DFT results

MACE-MPA-0 (machine-learned potential) run on ordered SrHf0.5Zr0.5O3 in I4/m, no. 87 finished: atomic volume = 14.2 Å³ per atom
WC run on hafnium disilicide in Immm, no. 71 finished: mean density of states in a window of roughly ±0.2 eV centred on E_F = 0.564 states/eV per atom, Fermi-surface average of v_F = 5.763 10⁵ m/s
GGA-PBE run on Cu2BiSbS4 in P21/m, no. 11, uniaxially strained by +1.2% along [010] finished: cell parameter a = 6.203 Å, b = 3.941 Å, cell parameter along the c axis = 14.40 Å, D_calc = 5.529 g/cc, mean nearest-neighbour distance = 2.373 Å, minimum first-shell coordination distance d_min of Bi = 2.592 Å
GGA-PBEsol run on ZnSnO3 in C2/m finished: atomic volume = 12.3 Å³ per atom
r²SCAN run on HfTaAlC in P-3m1, no. 164 finished: atomic volume = 15.3 Å³ per atom
SevenNet-0 (machine-learned potential) run on NaLiHg in P-6m2, no. 187 finished: wavenumber of the lowest-lying optical phonon at the Brillouin zone centre (negative if imaginary) = -43.09 cm^-1
PBE+D3 run on Ga3PAsSb in Imm2, no. 44 finished: hole effective mass (harmonic mean over directions) = 0.093 m₀
WC run on Ba2Na2CS in P-6m2 (remark: doubtful: it includes the strain energy of another functional's geometry) finished: enthalpy of formation = -0.13 eV atom⁻¹
DFT-LDA run on ordered Sn0.5Ge0.5Sb2S4 in R-3m, no. 166 (remark: doubtful) finished: hole effective mass (harmonic mean over directions) = 0.455 m₀
MACE-MPA-0+D3(BJ) (machine-learned potential) run on Cs3TaNb2O9 in P4mm, no. 99 (remark: without LO-TO splitting) finished: ω_max(Γ) = 835 cm^-1
r²SCAN run on ZrSn3S8, sheet, in-plane uniaxial ε = -1.5%, ⊥ shortest lattice translation finished: VBM depth below vacuum = 6.99 eV
revTPSS run on In2GaN3 in P3m1, no. 156 finished: atomic volume = 14.4 Å³ per atom
HSE run on marcasite-type osmium diphosphide finished: theoretical VBM–CBM gap = 1.51 eV; vs observed: band gap = 1.13 eV (powder, 298 K, diffuse reflectance)
MACE-MPA-0 (machine-learned potential) run on Re2RuPtSi2 in Pmn21, no. 31, +1.6% (010) biaxial strain, out-of-plane dimension fixed finished: E_strained − E_unstrained = 14.24 meV per atom, mean in-plane stress (negative in compression) = 9.708 GPa
rev-vdW-DF2 run on PtCu5Al2 in R-3m, no. 166 finished: enthalpy of formation = -0.26 eV atom⁻¹
MACE-MPA-0 (machine-learned potential) run on SrNbO2Se in P4/mmm, no. 123 (remark: without LO-TO splitting) finished: ω_max(Γ) = 367 cm^-1
GGA-PBE run on Ga5AlAs5P in P3m1, no. 156 finished: theoretical VBM–CBM gap = 0.47 eV
GGA-PBE run on Sr2RuNbO6 in P4/mmm, -2% uniaxial strain along [110] finished: atomic volume = 12.9 Å³ per atom
r²SCAN run on hcp Ta in P63/mmc finished: D_calc = 16.20 g/cc, mean nearest-neighbour distance = 2.892 Å, cell parameter a = 2.892 Å, cell parameter along the c axis = 5.121 Å, shortest interatomic distance involving Ta = 2.892 Å; vs observed: Ta (cubic, Im-3m): density = 16.6 g/cm³
PET-OMat-S (machine-learned potential) run on CoPd2Fe in P2/m, no. 10 finished: wavenumber of the lowest-lying optical phonon at the Brillouin zone centre (negative if imaginary) = 39.19 cm^-1
GGA-PBEsol run on Mn2SbCl in P3m1, no. 156, cell parameters taken from Mn2AsCl finished: magnetic moment = 1.83 μB per atom
GGA-PBEsol run on ordered Mg0.5Zn0.5Li3 in P4/mmm, no. 123 finished: enthalpy of formation = -0.05 eV atom⁻¹
PBEsol+D3(BJ) run on zinc metal in R-3m, no. 166 finished: atomic volume = 13.4 Å³ per atom; vs observed: Zn (P63/mmc): volume = 15.21 Å³/atom (diffraction)
MACE-MPA-0 (machine-learned potential) run on Cu2InScO4 in P-3m1, no. 164 finished: enthalpy of formation = -1.89 eV atom⁻¹
r²SCAN run on Ca2LiGe in F-43m, no. 216 finished: theoretical VBM–CBM gap = 0.00 eV
MACE-MPA-0 (machine-learned potential) run on NaLaTi2Se6 in P4/mmm, no. 123 finished: enthalpy of formation = -1.18 eV atom⁻¹
PET-OMat-S (machine-learned potential) run on ordered Ge0.125Si0.875 in R3m, no. 160, uniaxially strained by +1.5% along [0001] finished: atomic volume = 21.0 Å³ per atom
PBE+U run on CsCr3F10 in Fm-3m, no. 225 finished: atomic volume = 11.9 Å³ per atom
GGA-PBEsol run on MnP-type NiSi in Pnma, +1% uniaxial strain along [010], other dimensions held finished: mean density of states in a window of roughly ±0.2 eV centred on E_F = 0.245 states/eV per atom, E_strained − E_unstrained = 0.928 meV per atom, longitudinal stress in uniaxial tension (+) or compression (−) = 2.380 GPa
PET-OMAD-S (machine-learned potential) run on ordered Ge0.5Si2.5N4 in F-43m, no. 216 finished: enthalpy of formation = -1.03 eV atom⁻¹
GGA-PBEsol run on Ga3Al3As5Sb in P3m1 finished: cell parameter a = 4.064 Å, cell parameter along the c axis = 19.90 Å, D_calc = 4.589 g/cc, mean nearest-neighbour distance = 2.466 Å, minimum first-shell coordination distance d_min of Al = 2.460 Å, first-shell Al bond distance (max.) = 2.477 Å
GGA-PBEsol run on In4Al3P3As4 in R3m, no. 160 finished: atomic volume = 24.7 Å³ per atom